DFT results

DFT (PBE) run on zinc-blende niobium nitride (F-43m) finished: density of states within about 0.2 eV of the Fermi level = 0.691 states/eV per atom, mean Fermi velocity = 3.755 10⁵ m/s, energy relative to the WC type structure = 421.4 meV/atom
vdW-DF run on MoAg6 (Fm-3m), fixed MoHg6 cell finished: density of states within about 0.2 eV of the Fermi level = 0.438 states/eV per atom, spin polarisation near the Fermi level = -6.59 %, largest spin moment on one atom = 3.314 μB
DFT-LDA run on hexagonal lithium iodate, +3% strain applied along the [0001] axis finished: calculated smallest direct gap = 2.978 eV
LAK run on YTaO4 (yttrium tantalate) (P-4m2), at p = 4.5 GPa finished: calculated band gap = 2.9 eV; vs experiment: YTaO4 (phase not stated) at ambient pressure: optical gap 5.1 eV (absorbance spectrum)
DFT (PBEsol) run on Au3InBi (P2/m) finished: volume = 22 Å³ per atom
DFT (PBEsol) run on La2PtO4 (I4/mmm) (remark: doubtful) finished: density of states within about 0.2 eV of the Fermi level = 0.281 states/eV per atom
DFT-LDA run on InGa2N3 (I-4m2) finished: calculated smallest direct gap = 0.703 eV
r2SCAN meta-GGA run on AlBN2 (R3m), (0001) in-plane biaxial strain of +2% finished: strain normal to the (0001) plane = -0.559 %
DFT (PBEsol) run on ZrTiO4 (Cm), -1.6% uniaxial strain along [010] (remark: doubtful) finished: electron effective mass = 3.79 electron masses
DFT-LDA run on In3Al2P5 (R3m), +2.4% biaxial strain in the (0001) plane, other dimensions held finished: electron effective mass = 0.08 electron masses
PBEsol0 run on Ge2Sb2Te5 (GST) (P1), P1-ordered, unlike-pair fraction 56% (remark: doubtful: it includes the strain energy of another functional's geometry) finished: energy relative to the Cm order = -2.219 meV/atom
r2SCAN meta-GGA run on ordered Hf0.25Ti0.75N (C2/m), (100) in-plane biaxial strain of -3% finished: density of states within about 0.2 eV of the Fermi level = 0.386 states/eV per atom, mean in-plane stress, positive in tension = -17.85 GPa
DFT (PBE) run on HfGeSi2O8 (C2) (remark: doubtful: it includes the strain energy of another functional's geometry) finished: formation energy = -2.6 eV per atom
PET-OMat-S (machine-learned potential) run on Ba3ZrTi2O9 (Pmm2), +1.12% shear strain between [010] and [100] (remark: doubtful: the cell may not be fully relaxed) finished: energy relative to the unstrained cell = 0.558 meV/atom, shear stress = 1.135 GPa
SevenNet-0 (machine-learned potential) run on GeSiN2O (Cm) finished: volume = 13 Å³ per atom
r2SCAN meta-GGA run on InSc2BN4 (P3m1) finished: electron effective mass = 0.29 electron masses
PBE+D3(BJ) run on GaBNAs (P-6m2), +1% strain applied along the [11-20] axis finished: lowest optical phonon at the zone centre (negative if imaginary) = 20.31 cm⁻¹
PBE+U run on RbCdCrF6 (Imma) finished: magnetic moment = 0.0 μB per atom
DFT (PBEsol) run on magnesium aluminate spinel (Fd-3m), (001) in-plane biaxial strain of -1% (remark: without LO-TO splitting) finished: highest zone-center phonon = 753 cm⁻¹; vs experiment: unstrained MgAl2O4 (cubic spinel, Fd-3m): highest zone-centre phonon 782 cm⁻¹ (single crystal, Raman spectroscopy)
DFT (PBE) run on ordered Sc0.4In0.2Ga0.4N (R-3m), (0001) in-plane biaxial strain of +0.75% finished: volume = 11 Å³ per atom
DFT (PBEsol) run on MgCdZn2O4 (P3m1) finished: formation energy = -1.6 eV per atom
r2SCAN meta-GGA run on hexagonal lanthanum oxide, (0001) in-plane biaxial strain of +0.5% finished: calculated band gap = 4.2 eV; vs experiment: unstrained La2O3 (P-3m1): band gap 5.4 eV (single crystal, optical absorption edge)
DFT-LDA run on LiTiPO5 (Pnma) finished: calculated band gap = 3.3 eV
PBE+D3(BJ) run on HfReS3Se (P3m1), strained +4.5% in shear between [1-100] and [0001] finished: density of states within about 0.2 eV of the Fermi level = 0.473 states/eV per atom, energy relative to the unstrained cell = 1.200 meV/atom, shear stress = 0.376 GPa
r2SCAN meta-GGA run on Hf2CN (P4/mmm), +3% (100) biaxial strain, out-of-plane dimension fixed finished: calculated band gap = 0.0 eV
DFT (PBEsol) run on NaGaSe2 (I4/mcm) finished: density = 4.636 g/cm³, mean distance to the nearest neighbour = 2.627 Å, lattice constant a = 7.520 Å, lattice constant c = 6.350 Å, mean distance from the Se site to its 2 nearest neighbours = 2.445 Å
DFT (PBEsol) run on NaLuS2 (sodium lutetium sulfide) (R-3m) finished: calculated smallest direct gap = 3.067 eV
LDA+U run on NbTeF2 (P4/mmm) finished: density of states within about 0.2 eV of the Fermi level = 0.562 states/eV per atom, mean Fermi velocity = 4.682 10⁵ m/s
PBE+D3(BJ) run on 1T-SnSSe, +1.2% strain applied along the [11-20] axis finished: electron effective mass = 0.32 electron masses
DFT (PBE) run on Ge2N2O (Cmc21), +1% biaxial strain in the (001) plane finished: calculated smallest direct gap = 2.489 eV
r2SCAN meta-GGA run on ordered MoS1.5Se0.5, atomically thin sheet (remark: doubtful) finished: electron affinity = 4.1 eV
WC run on ScBiSb2Te6, atomically thin sheet (remark: doubtful) finished: ionization energy = 5.5 eV